DFT results

PBEsol predicts that a (001)-oriented SnIn₂ surface (space group #12) (13.0 Å thick) has a surface energy γ of 0.46 J m-2.
HSEsol gives Ni_Si in magnesium orthosilicate (space group #36) (1-in-6 replacement) (remark: doubtful: the cell isn't fully relaxed) a calculated widest gap in the density of states around EF of 3.564 eV and a calculated E_LUMO − E_HOMO of 2.661 eV. Experimentally, undoped Mg2SiO4 (forsterite, Pnma) has a band gap of 8.7 eV (300 K, normal-incidence specular reflectance).
PBEsol predicts that La_Zr in PbZrSr₂O₆ (space group #14) (1-in-4 replacement) has a total magnetic moment per cell of 1 μ_B and a maximum spin magnetic moment on a single atom of 0.099 μ_B.
r2SCAN predicts that Fe substituting for Mn (next to 3 Mn, 12 Ni and 1 Sc) in ScMn3Ni8 (space group P3m1) (1 in 9) has a N(E) within ~0.4 eV of EF of 0.799 states/eV per atom, an electron spin polarization in an energy window around EF of -51.45 %, a total magnetic moment per cell of 47 μ_B and a maximum spin magnetic moment on a single atom of 4.012 μ_B.
TM gives Cr2Rh3Pt4 (space group C2/m) (remark: not the ground state) a N(E) within ~0.2 eV of EF of 1.154 states/eV per atom, an electron spin polarization in an energy window around EF of 26.31 % and a maximum spin magnetic moment on a single atom of 2.503 μ_B.
SOGGA gives Au_Hg (site 1 of 3) in Sn₂Hg₃Ag₄Se₉ (space group #1) (1-in-6 replacement) (remark: doubtful: it includes the strain energy of another functional's geometry) a substitutional energy of 0.82 eV.
HSE06 predicts that AgNa₂Cl₃ (space group #139) has a calculated widest gap in the density of states around EF of 3.476 eV and a calculated E_LUMO − E_HOMO of 3.476 eV.
HSE06 predicts that V_Li× (site 2 of 2) in ZrLi₂Rb₂Te₄ (space group #5) (36-atom cell, chemical potentials of the pure elements) (remark: doubtful: it includes the strain energy of another functional's geometry) has a formation enthalpy of 2.95 eV.
HSE06 predicts that a (112̄0)-oriented Cd₃MgS₂Se₂ surface (space group #160) (8.4 Å thick) has a mean nearest-neighbor separation of 2.503 Å, a distance between the top and bottom atomic planes of the slab of 7.003 Å and a closest atom–atom distance of 2.383 Å.
r2SCAN+D3(BJ) gives V_Sc× (site 2 of 2) in ordered ScSe₀.₅S₀.₅ (space group #160) (52-atom cell, chemical potentials of the pure elements) a formation enthalpy of 2.14 eV.
r2SCAN predicts that NbVO₄ (space group #88) has a volume per atom of 10.1 Å³ per atom.
BEEF-vdW predicts that the (010) surface of CoFe2Se4 (space group C2/m) (5.2 Å film) (remark: doubtful: it includes the strain energy of another functional's geometry) has a surface energy γ of 0.49 J m-2.
PBE0-1/3 gives Alᵢ× in AlMnTlF₆ (space group #149) (27 atoms per supercell) (remark: doubtful) a calculated widest gap in the density of states around EF of 2.776 eV.
SOGGA predicts that V_Cd× (next to 4 Te) in Hg₂Cd₃SeTe₄ (space group #160) (40-atom cell, chemical potentials of the pure elements) (remark: doubtful: it includes the strain energy of another functional's geometry) has a formation enthalpy of 2.39 eV.
r2SCAN+SOC gives Zn₄Cu₃Pt (space group #51) a N(E) within ~0.4 eV of EF of 0.281 states/eV per atom.
r2SCAN+rVV10 gives Al substituting for Mg (4-fold site) in MgV2O4 (space group R3m) (1 in 4) a substitutional energy of -0.54 eV.
LDA gives V_Al× (site 2 of 3) in ordered Ga₀.₂₅Al₀.₇₅N (space group #2) (32-atom cell, chemical potentials of the pure elements) (remark: doubtful: it includes the strain energy of another functional's geometry) a formation enthalpy of 8.10 eV.
PBEsol gives Ag₃CuPd₆Sr₂ (space group #187) a N(E) within ~0.4 eV of EF of 0.425 states/eV per atom and a mixing enthalpy with respect to P6/mmm SrPd₃Cu₂ and P6/mmm SrPd₃Ag₂ of 11.89 meV/atom.
PET-OMAD-S (machine-learned potential) gives V_W× in WZr₂Si₂ (space group #127) (30-atom cell, chemical potentials of the pure elements) a formation enthalpy of 1.78 eV.
r2SCAN+D3(BJ) predicts that mercuric selenide (space group #5) has a volume per atom of 26.4 Å³ per atom. Measurements on HgSe (F-43m) find a volume of 28.15 Å³/atom (diffraction).
HISS gives a (110)-oriented Pd₄ZrCa₃ surface (space group #123) (12.0 Å thick) (remark: doubtful) a N(E) within ~0.2 eV of EF of 0.432 states/eV per atom.
MACE-MPA-0 (machine-learned potential) predicts that C_Ga in chalcopyrite silver thiogallate (1-in-8 replacement) has a substitutional energy of 4.77 eV.
r2SCAN predicts that PdNaKS₂ (space group #36) has a unit-cell parameter a of 3.610 Å, a b of 11.09 Å and a cell parameter along the c axis of 11.15 Å.
HSE06 predicts that In_Pb in a sheet of ZnPbSeTe (1-in-9 replacement) (remark: doubtful: it includes the strain energy of another functional's geometry) has a substitutional energy of 0.17 eV.